Simulation summary

| Formula | Symmetry | Case | Theory | Volume per atom [Å³/atom] | measured |
|---|---|---|---|---|---|
| monoclinic TeO2 | C2, monoclinic | at 4.5 GPa | BEEF-vdW | 14.7 | TeO2 (P41212) at ambient pressure: volume 14.66 Å³/atom (diffraction) |